EuCaK4Te4 (I222) | GGA-PBE | volume per atom 45.3 Å³/atom
Ti4AlN3 (P6_3/mmc) | GGA-PBE | shear modulus 150.1 GPa | tensile modulus 360 GPa [lab value: shear modulus 127 GPa (polycrystal, less than 1 vol% TiN), Young's modulus 310 GPa (polycrystal, less than 1 vol% TiN)]
Ti2ReIr (Fm-3m) | r²SCAN | net magnetic moment μ 0.00 Bohr magnetons per atom
Mg2EuSbO6 (R3) | r²SCAN | maximum on-site magnetic moment 5.92 μB | μ0M 0.59 T | energetic preference for ferromagnetism over the lowest-lying alternative ordering 1 meV per magnetic atom
MnFe6NiN2 (Fm-3m) | r²SCAN | volume per atom 10.9 Å³/atom
MnP4 (C2/c) | r²SCAN | formation energy from the elements -0.32 eV per atom
Li2GeSi (I-4) | HSE | computed energy band gap 0.00 eV
Ga6FeMo (P4_12_12) | r²SCAN | volumetric mass density 6.67 g/cm³ | energy relative to competing phases 99 meV atom⁻¹ | E_coh 3.47 eV per atom
Pt2CoCaSi2 (Cmmm) | r²SCAN | volume per atom 15.6 Å³/atom
MgCaGe (Pnma) | HSE | formation energy from the elements -0.61 eV per atom
LiFeRhO4 (Imma) | r2SCAN+U | net magnetic moment μ 0.57 Bohr magnetons per atom
Pd3Sb (Pmmn) | the RPA on formation and cohesion (on PBEsol's orbitals) | RPA formation energy -0.43 eV per atom | RPA atomization energy per atom 3.76 eV per atom
aluminum tetraoxycarbide (Al4CO4) (Cmc2_1) | r²SCAN | computed min. direct gap 4.48 eV
thallium gallium diselenide (TlGaSe2) (I4/mcm) | r2SCAN+rVV10 | computed energy band gap 0.74 eV [lab value: TlGaSe2 (C2/c): band gap 1.93 eV]
CuFeBaAs2 (P2_1/c) | r²SCAN | maximum on-site magnetic moment 3.06 μB | μ0M 0.00 T | Fermi-level spin polarization magnitude 0.0 % | energetic preference for ferromagnetism over the lowest-lying alternative ordering -277 meV per magnetic atom
Al2Gd2SrO7 (I4/mmm) | r2SCANh | volume per atom 11.2 Å³/atom
strontium cobaltite (SrCoO3) (Cmcm) | r2SCAN+U | volume per atom 15.9 Å³/atom [lab value: SrCoO3 (Pm-3m): volume 11.23 Å³/atom (diffraction)]
α-tellurium dioxide | AFQMC on cohesion (against r2SCAN) | AFQMC correction to E_coh -0.05 eV per atom
sodium nickel oxide (NaNiO2) (Cmcm) | r2SCAN+U | volume per atom 9.9 Å³/atom [lab value: NaNiO2 (C2/m): volume 9.98 Å³/atom (diffraction)]
lithium gallium hydride (LiGaH4) (I4_1/amd) | GGA-PBEsol | volume per atom 10.0 Å³/atom
Ni2UH6 (P6/mmm) | r²SCAN | maximum on-site magnetic moment 2.21 μB | μ0M 0.00 T | Fermi-level spin polarization magnitude 0.0 % | energetic preference for ferromagnetism over the lowest-lying alternative ordering -6 meV per magnetic atom
SrF2 (P42/mnm) | r²SCAN | formation energy from the elements -4.11 eV per atom [lab value: SrF2 (Fm-3m): formation enthalpy -1215 kJ/mol (298 K)]
Bi2MnS4 (C2/m) | r2SCAN+rVV10 | formation energy from the elements -0.64 eV per atom
Cr2HgSe3S (Imm2) | r²SCAN | formation energy from the elements -0.73 eV per atom